When bulk ZnGeP2 (I-42d) is measured, the band gap is 2.0 eV (single crystal, absorption edge and electroreflectance). According to r2SCAN+D3(BJ), a (110) slab of chalcopyrite ZnGeP2 (I-42d, No. 122) (5.8 Å thick film) has a theoretical energy gap of 0.5 eV.

In experiments on HfO2 (phase not stated), the electron affinity is 2.5 eV. At the revPBE level, a (100) slab of t-HfO2 (7.2 Å thick film) shows a CBM depth below vacuum of 1.9 eV.

At the DFT (PBEsol) level, C15 ZrZn2 (remark: doubtful) shows a density of states within about 0.4 eV of the Fermi energy of 0.941 states/eV per atom.

At the RPBE level, a (111) slab of Cu3Au-type Pt3Mn (4.5 Å thick film) (remark: doubtful) shows a density of states within about 0.2 eV of the Fermi energy of 1.029 states/eV per atom and a spin polarisation of the electronic states near the Fermi level of -4.44 %.

According to rVV10, an ultrathin sheet of GeTiO3 (R-3, No. 148) (1L) has an E_vac − E_VBM of 5.9 eV.

At the hybrid DFT (HSE06) level, the (110) surface of CdO (F-43m) (10.9 Å film) shows a CBM depth below vacuum of 5.1 eV.

According to PET-OMat-S (machine-learned potential), the V_Ge^0 defect (site 1 of 2) in Si3Ge2Sn (P3m1, No. 156) (24 atoms per supercell, pure elements as reference) has an energy of formation of 2.6 eV.

According to HSE06@PBE, the (100) surface of SnSi2Ge3 (Pmn21) (4.1 Å film, hydrogen-capped) has an E_vac − E_VBM of 5.4 eV.

According to r2SCAN+rVV10, Au2Ag (P-3m1, No. 164) (remark: doubtful: it includes the strain energy of another functional's geometry) has a ΔEf of 0.0 eV per atom.

According to RPBE, the In_Hf defect in hafnon (HfSiO4) (on 1 of 6 sublattice sites) (remark: doubtful) has a net spin magnetization integrated over the cell of 0.165 μ_B and a largest single-site spin moment (m_max) of 0.009 μ_B.

According to MACE-MPA-0 (machine-learned potential), the (10-10) surface of TiZr2N3 (P-3m1) (5.5 Å film) has a surface energy per unit area of 2.4 J/m^2.

At the optB86b-vdW level, the (001) surface of WMo2 (Fmmm) (6.7 Å film) shows a density of states within about 0.2 eV of the Fermi energy of 0.966 states/eV per atom.

According to WC, a (110) slab of GeSiO4 (C2221, No. 20) (5.0 Å thick film) (remark: doubtful: it includes the strain energy of another functional's geometry) has a surface energy per unit area of 0.6 J/m^2.

At the DFT (PBE) level, tetragonal WB shows a density of states within about 0.4 eV of the Fermi energy of 0.301 states/eV per atom.

According to HSE06@PBE, Cs3KCl4 (Im-3m, No. 229) has a theoretical energy gap of 6.3 eV.

At the MACE-MPA-0 (machine-learned potential) level, CaBe2Ge2-type LaNi2As2 shows a ΔEf of -0.9 eV per atom.

According to PBE+D3(BJ), an ultrathin sheet of 3R-MoSe2 (R3m, No. 160) (3 monolayers) has a cleaving energy of 0.6 J/m^2.

According to DFT (PBE), ScInN2 (R-3m, No. 166) has a bulk elastic modulus of 179 GPa.

At the revPBE+D3(BJ) level, the Pb_In defect in InGa3Se3S (P3m1, No. 156) ((0001) biaxial strain ε∥ = +2% (ordered-cell indexing), 1 of 4 sublattice sites) (remark: doubtful: it includes the strain energy of another functional's geometry) shows a substitution energy E_sub of 1.4 eV.

At the DFT (PBEsol) level, Pt2GeCO2 (Pc) shows a ΔEf of -0.4 eV per atom.

At the AM05 level, a (10-10) slab of wurtzite AlSb (11.3 Å thick film) (remark: doubtful: it includes the strain energy of another functional's geometry) shows a surface energy per unit area of 0.5 J/m^2.

According to r2SCAN+D3(BJ), a neutral Bi vacancy in NaBiAsBr (R3m) (28-atom cell) (remark: doubtful: the moment doesn't fit the electron count, so bands are partly filled on this k-mesh) has a theoretical widest DOS gap near the Fermi level EF of 0.812 eV and a theoretical HOMO-LUMO energy gap ΔEHL of 0.000 eV.

At the DFT (PBEsol) level, a sheet of SnGeO4 shows an E_vac − E_VBM of 8.4 eV.

At the DFT (PBEsol) level, the P_S defect (next to 1 Nb and 2 W) in a sheet of NbWS4 (doped with 12.5% phosphorus) shows a density of states within about 0.4 eV of the Fermi energy of 0.543 states/eV per atom.